compound  space group  functional  remark  result  lab value
Bi4O3(BO3)2  P21/c  revPBE+D3  -  lattice constant a 11.232 Å; lattice constant b 6.552 Å; lattice constant c 11.157 Å; cell angle β 90.26 degrees  -
bismuth iron molybdate (Bi$_{3}$FeMo$_{2}$O$_{12}$)  No. 15  DFT-PBEsol  -  electronic permittivity 6.57  -
barium lanthanum indium selenide BaLa$_{2}$In$_{2}$Se$_{7}$  No. 55  MS2  -  lattice constant a 12.159 Å; lattice constant b 12.942 Å; lattice constant c 4.208 Å  -
rock-salt calcium selenide  No. 225  r2SCAN0  -  bulk modulus 53 GPa  bulk modulus 51 GPa (equation of state)
thallium tantalum sulfide TlTaS$_{3}$  No. 62  PBE0  -  calculated band gap 1.89 eV  optical gap 0.78 eV (at an unstated temperature)
magnesium chromite (MgCr$_{2}$O$_{4}$)  No. 63  SCAN  in its own antiferromagnetic order  magnetic moment 0.00 μB per atom  -
Ruddlesden-Popper Ba$_{2}$ZrS$_{4}$  -  DFT-HSE06  -  lattice constant a 4.973 Å; lattice constant c 15.743 Å  a = 4.854, c = 15.911 Å (single crystal, 100 K, single-crystal X-ray diffraction)
wurtzite copper hydride  -  optB88-vdW  -  formation energy 0.14 eV per atom  formation enthalpy 5.1 kcal/mol (298 K)
B2 MgAg  -  r2SCAN, Reuss's bound at 300 K  -  bulk modulus 65 GPa  bulk modulus 66.2 GPa (single crystal, 250 K, adiabatic)
Ti$_{2}$GaN MAX phase  -  DFT-HSE06  -  bulk modulus 179 GPa  bulk modulus 189 GPa (anvil cell compression)
Li$_{2}$In$_{2}$SiS$_{6}$  No. 9  r2SCAN0  -  calculated least direct gap 4.30 eV  band gap 3.61 eV (powder)
CsCeCdSe3  Cmcm  r2SCAN+rVV10  in its own antiferromagnetic order  magnetic moment 0.00 μB per atom  -
KEuGeS4  P21  optB88-vdW  -  lattice constant a 6.691 Å; lattice constant b 6.573 Å; lattice constant c 8.616 Å; cell angle β 107.94 degrees  -
Eu3S4  I-43d  r2SCAN+rVV10  -  formation energy -2.25 eV per atom  -
orpiment (As2S3)  P21/c  MACE-MPA-0 (a learned potential that was trained on PBE), at its own relaxed structure and not DFT's  -  formation energy -0.13 eV per atom  formation enthalpy -91.61 kJ/mol (298 K, fluorine bomb calorimetry)
palladium thiophosphate (Pd$_{3}$P$_{2}$S$_{8}$)  No. 164  BEEF-vdW  -  calculated least direct gap 1.61 eV  -
InSb$_{2}$S$_{4}$Cl  No. 12  DFT-r2SCAN  -  volume 25.2 Å³ per atom  volume 24.32 Å³/atom (293 K, diffraction)
full-Heusler Co$_{2}$FeGe  -  r2SCANh  -  magnetic moment 1.50 μB per atom  saturation moment per atom 1.498 μB (polycrystal, saturation magnetization)
Ba3NiTa2O9  P-3m1  r2SCANh  -  calculated band gap 4.59 eV  -
lanthanum oxybromide (LaOBr)  No. 129  vdW-DF3-opt2  -  calculated band gap 3.58 eV  optical gap 5.35 eV (powder, diffuse reflectance edge)
silver aluminum telluride (AgAlTe$_{2}$)  No. 122  r2SCAN+D3  -  calculated band gap 1.77 eV  band gap 2.3 eV
vacancy-ordered double perovskite cesium hexabromostannate  -  HSEsol  -  volume 35.2 Å³ per atom  -
CeMoO4Cl  Pc  DFT-PBEsol  in its own antiferromagnetic order  magnetic moment 0.00 μB per atom  -
FeAl2O4  Fd-3m  RPBE  -  lattice constant a 8.280 Å  a = 8.15 Å (hercynite, spinel, 298 K, X-ray diffraction)
gadolinium cuprate (Gd$_{2}$CuO$_{4}$)  No. 139  r2SCAN+rVV10  -  lattice constant a 3.869 Å; lattice constant c 11.798 Å  a = 3.892, c = 11.878 Å (295 K, X-ray diffraction)
Sm$_{4}$GaSbS$_{9}$  No. 41  DFT-HSE06  -  lattice constant a 13.662 Å; lattice constant b 14.050 Å; lattice constant c 14.349 Å  a = 13.64, b = 13.983, c = 14.166 Å (293 K, diffraction, on the paper's own axes)
chalcopyrite TlCuSe$_{2}$  -  PBE+D3  -  lattice constant a 5.877 Å; lattice constant c 11.835 Å  a = 5.844, c = 11.65 Å (chalcopyrite, L.T., 298 K)
Re3B  Cmcm  B3LYP  -  formation energy -0.18 eV per atom  -
lead germanate (Pb$_{5}$Ge$_{3}$O$_{11}$)  No. 143  vdW-DF3-opt2  -  bulk modulus 39 GPa  bulk modulus 39.44 GPa (trigonal, single crystal, 298 K, Hill average of single-crystal constants, adiabatic, resonance)
magnesium oxide (MgO)  -  rev-vdW-DF2  -  isotropic shear modulus 125 GPa; isotropic Young's modulus 295 GPa; isotropic Poisson's ratio 0.182; elastic constant C11 287 GPa; elastic constant C12 88.6 GPa; elastic constant C13 88.6 GPa  shear modulus 130 GPa (rock salt, 293 K), Young's modulus 315 GPa (ceramic, 293 K), Poisson's ratio 0.18 (rock salt, 293 K), C11 289.2 GPa (rock-salt, single crystal, 293 K), C12 95.4 GPa (rocksalt, single crystal, Brillouin scattering)
trippkeite copper(II) metaarsenite  -  rev-vdW-DF2  -  formation energy -1.08 eV per atom  -
pyrochlore lanthanum zirconate  -  RPBE  -  lattice constant a 10.941 Å  a = 10.786 Å (pyrochlore, single crystal, X-ray diffraction)